Computed values

## YAu2Sn2 (P21/m)
r²SCAN results
mean Bader charge (Y): 1.77 e
mean Bader charge (Au): -1.08 e
mean Bader charge (Sn): 0.20 e

## GaS (gallium(II) sulfide) (Pnnm, no. 58)
r²SCAN results
electron effective mass: 0.72 m_e

## orthorhombic iron ditelluride
r²SCAN results
r2SCAN gap without the coupling: 0.43 eV
measured: band gap 0.35 eV (electrical transport)

## Os2PuSi2 (I4/mmm, no. 139)
r²SCAN results
formation energy: -0.7 eV/atom